## AuBiSSe in R3m, no. 160
PBE+D3(BJ) results
volume per atom: 27.0 A^3/atom

## laitakarite (Bi₄Se₃), +1.6% biaxial strain in the (0001) plane, other dimensions held
GFN1-xTB (tight binding) results
energy relative to the unstrained structure: 7.286 meV atom⁻¹
average in-plane stress (tensile positive): 2.534 GPa

## Mg3MnTe4 in P-4m2, +1.5% biaxial strain in the (001) plane
PBE results
maximum atom-resolved spin moment: 4.180 μB
energy relative to the unstrained structure: 1.581 meV atom⁻¹
average in-plane stress (tensile positive): 0.508 GPa

## Pb₃HfZrTiO₉ in P3m1, no. 156, +1% biaxial strain in the (0001) plane
GLLB-SC results
hole effective mass mh* harmonically averaged over directions: 0.847 m₀

## CuSnO₂ (copper tin oxide) in P4mm, no. 99, +3% uniaxial strain along [100]
PBE+D3(BJ) results
volume per atom: 15.0 A^3/atom

## GaBSb2 in R3m
LDA results
ΔHf: 0.28 eV atom⁻¹

## Hf3NbN4 in C2/m, +2.4% biaxial strain in the (010) plane
PBEsol results
density of electronic states g(E) within roughly 0.2 eV on either side of the Fermi level: 0.323 states/eV per atom
average in-plane stress (tensile positive): 12.46 GPa

## Sr₂ZrTiO₆ (strontium zirconium titanium oxide) in I4/m, no. 87, at 1.5 GPa
PBEsol results
length of lattice vector a: 5.600 Å
lattice parameter c: 8.067 Å
volumetric mass density: 5.387 g/cm^3
average nearest-neighbor distance ⟨dNN⟩: 2.093 Å
shortest bond length from Sr to its first coordination sphere: 2.582 Å
maximum distance from Sr to its first-shell neighbors: 3.096 Å

## Sn3Ge4Si3 in Cm, +3% biaxial strain in the (11-20) plane, other dimensions held
PBEsol results
energy relative to the unstrained structure: 19.21 meV atom⁻¹
average in-plane stress (tensile positive): 3.838 GPa

## NaLiSe₂ (sodium lithium selenide) in P3m1, no. 156
PET-OMAD-S+D3(BJ) (machine-learned potential) results
ΔHf: -0.84 eV atom⁻¹

## Si2CGe in Pmn21, +1.5% biaxial strain in the (001) plane, other dimensions held
TPSS results
density of electronic states g(E) within roughly 0.2 eV on either side of the Fermi level: 0.108 states/eV per atom
energy relative to the unstrained structure: 5.344 meV atom⁻¹
average in-plane stress (tensile positive): 3.848 GPa

## In4AlP2Sb3 in Imm2, +1% biaxial strain in the (001) plane, other dimensions held
r²SCAN results
energy relative to the unstrained structure: 2.231 meV atom⁻¹
average in-plane stress (tensile positive): 1.182 GPa

## AuAgSc2 in Fm-3m
PBEsol results
density of electronic states g(E) within roughly 0.2 eV on either side of the Fermi level: 0.788 states/eV per atom
average Fermi velocity: 4.170 10⁵ m/s

## SnTe2 in P63mc
PBE+D3(BJ) results
volume per atom: 30.5 A^3/atom

## intermetallic ZrTaIrZn in P4mm, no. 99
PBE results
density of electronic states g(E) within roughly 0.2 eV on either side of the Fermi level: 0.806 states/eV per atom
average Fermi velocity: 3.504 10⁵ m/s

## intermetallic Au₂AlSn in P-6m2, no. 187
SCAN results
density of electronic states g(E) within roughly 0.2 eV on either side of the Fermi level: 0.265 states/eV per atom
average Fermi velocity: 11.42 10⁵ m/s

## Ga₂Al₂SiO₈ in C2/m, no. 12, +1.6% biaxial strain in the (001) plane
PBE results
length of lattice vector a: 12.33 Å
b-axis lattice constant: 2.966 Å
lattice parameter c: 9.245 Å
volumetric mass density: 4.273 g/cm^3
average nearest-neighbor distance ⟨dNN⟩: 1.839 Å
shortest bond length from Al to its first coordination sphere: 1.882 Å

## intermetallic NdMn₄Bi₁₂ in Im-3, no. 204
PBE results
volume per atom: 29.2 A^3/atom

## GeCrTe₃, nanosheet, +2.4% biaxial strain in its plane
HSE06 results
calculated Eg: 1.19 eV

## hafnium titanate in P-42₁m, no. 113, +4.5% shear strain between [100] and [001]
PBE results
average nearest-neighbor distance ⟨dNN⟩: 1.976 Å
shortest bond length from Ti to its first coordination sphere: 1.913 Å
maximum distance from Ti to its first-shell neighbors: 2.108 Å

## intermetallic IrCoAl₄ in Cmmm, no. 65
MACE-MPA-0 (machine-learned potential) results
ΔHf: -0.55 eV atom⁻¹

## Ge₅Si in P3m1, no. 156
GFN1-xTB (tight binding) results
remark: without LO-TO splitting
top zone-centre optical mode: 317 cm⁻¹

## WSSe, nanosheet, +1.6% biaxial strain in its plane
PBEsol+SOC results
CBM effective mass: 0.38 m₀

## SnGe₃Si₁₂ in R3m, no. 160, -0.75% biaxial strain in the (0001) plane
r²SCAN results
length of lattice vector a: 3.892 Å
lattice parameter c: 77.24 Å
volumetric mass density: 3.312 g/cm^3
average nearest-neighbor distance ⟨dNN⟩: 2.372 Å
shortest bond length from Ge to its first coordination sphere: 2.389 Å
maximum distance from Ge to its first-shell neighbors: 2.407 Å

## silver(I) bromide in Cmcm, no. 63
PBE results
calculated Eg: 0.40 eV
experiment: AgBr (Fm-3m): band gap = 2.5 eV (powder, UV-vis diffuse reflectance)

## scandium aluminate in R3, no. 146, R3 order with 50% unlike pairs
rigid-ion Morse (force field) results
volume per atom: 10.1 A^3/atom
experiment: ScAlO3 (Pnma): volume = 9.30 Å³/atom (293 K, diffraction)

## WHf3O8 in C2/m
r²SCAN results
density of electronic states g(E) within roughly 0.4 eV on either side of the Fermi level: 0.505 states/eV per atom

## Ba₂ZrPbO₆ (barium zirconium lead oxide) in P4/mmm, no. 123
HSE06@PBE results
calculated minimum vertical band gap: 2.328 eV

## AgCd₂CCl in Imma, no. 74, Cm order
r2SCAN+D3(BJ)-ATM results
volume per atom: 18.3 A^3/atom

## AlB₅N₄P₂ in P3m1, no. 156, at 1 GPa
rev-vdW-DF2 results
length of lattice vector a: 2.831 Å
lattice parameter c: 18.50 Å
volumetric mass density: 2.574 g/cm^3
average nearest-neighbor distance ⟨dNN⟩: 1.685 Å
shortest bond length from P to its first coordination sphere: 1.749 Å
maximum distance from P to its first-shell neighbors: 1.761 Å

## MgHgS₂ (magnesium mercury sulfide) in P-4m2, no. 115
PBEsol results
calculated Eg: 1.08 eV

## La2FeSnS6 in Fm-3m
MACE-MPA-0 (machine-learned potential) results
frequency of the lowest Γ-point optical mode (negative values denote imaginary frequencies): -166.4 cm⁻¹